Computed values

1. ordered Mg0.25Cd0.25Zn0.5S in Pm: GGA-PBE calculated band gap 2.05 eV
2. ordered In0.5Ga0.5AlO3 in Cm, +1.5% (010) biaxial strain: GGA-PBEsol volume 11.1 Å³/atom
3. barium zirconium sulfide (BaZrS3) in Pnma, constrained to the BaZrSe3 lattice: PET-OMAD-S (machine-learned potential) shear modulus (Hill average) 20.66 GPa, Young's modulus (Hill average) 50.50 GPa, Poisson's ratio (Hill average) 0.222, longitudinal speed of sound in a polycrystal 3.776 km/s, transverse speed of sound in a polycrystal 2.257 km/s, elastic Debye temperature 249.2 K; vs lab value: unstrained BaZrS3 (Pnma): Young's modulus = 84.2 GPa (single crystal, nanoindentation)
4. HfSnSi2O8 in I-4: HSE06@PBE calculated smallest direct gap 4.861 eV
5. rhodochrosite (manganese carbonate) in R-3c: GGA-PBEsol (remark: doubtful) hole mass (harmonic mean over directions) 3.132 m_e
6. lanthanum arsenide (LaAs) in P6_3/mmc, initially wurtzite: GGA-PBEsol density 5.096 g/cm³, mean distance to the nearest neighbour 2.972 Å, lattice constant a 5.147 Å, lattice constant c 6.073 Å, shortest distance from La to another atom 2.972 Å
7. Ba2LaNbO6 in C2/m, ε_[001] = +1.5%, uniaxial: GGA-PBE longest distance from Ba to its first shell of neighbours 2.874 Å, mean transverse strain -0.494 %
8. CdSbSnBr in Pmmn, -0.75% uniaxial strain along [010]: SevenNet-l3i5 (machine-learned potential) volume 29.9 Å³/atom
9. SbInNi2O6 in R3: PBE+D2 calculated smallest direct gap 0.225 eV
10. indium monosulfide (InS) in P6_3mc: r2SCAN+D3(BJ)-ATM lowest optical phonon at the zone centre (negative if imaginary) 13.15 cm⁻¹
11. KScFe2O4 in P4/mmm: GGA-PBE net magnetic moment 0.77 μB/atom
12. disilicon dinitride oxide (Si2N2O) in Cmc2_1, +2.4% (010) biaxial strain: PBE+D4 volume 12.3 Å³/atom; vs lab value: unstrained Si2N2O (Cmc21): volume = 11.81 Å³/atom (diffraction)
13. ordered AlAs0.5Sb0.5 in P-4m2, ε_[100] = -3%, uniaxial: DFT-LDA mean electron effective mass 0.17 m_e
14. ZnGe2O3 in P4/nmm: vdW-DF2 (remark: doubtful: it includes the strain energy of another functional's geometry) formation energy -1.21 eV/atom
15. NbW3CN3 in Cm: GGA-PBEsol formation energy -0.58 eV/atom
16. Y4NiSn8 in Pmm2: GGA-PBE net magnetic moment 0.00 μB/atom